Calculated properties

1. body-centered tetragonal In, under uniaxial strain of -1% in the [001] direction: DFT (PBEsol) calculated band gap 0.00 eV; vs experiment: unstrained In (I4/mmm): band gap 0 eV (a metal, no gap)
2. ScPt [Cmcm]: HSE06 hybrid DFT calculated band gap 0.00 eV; vs experiment: ScPt (CsCl type, Pm-3m): band gap 0 eV (a metal, no gap)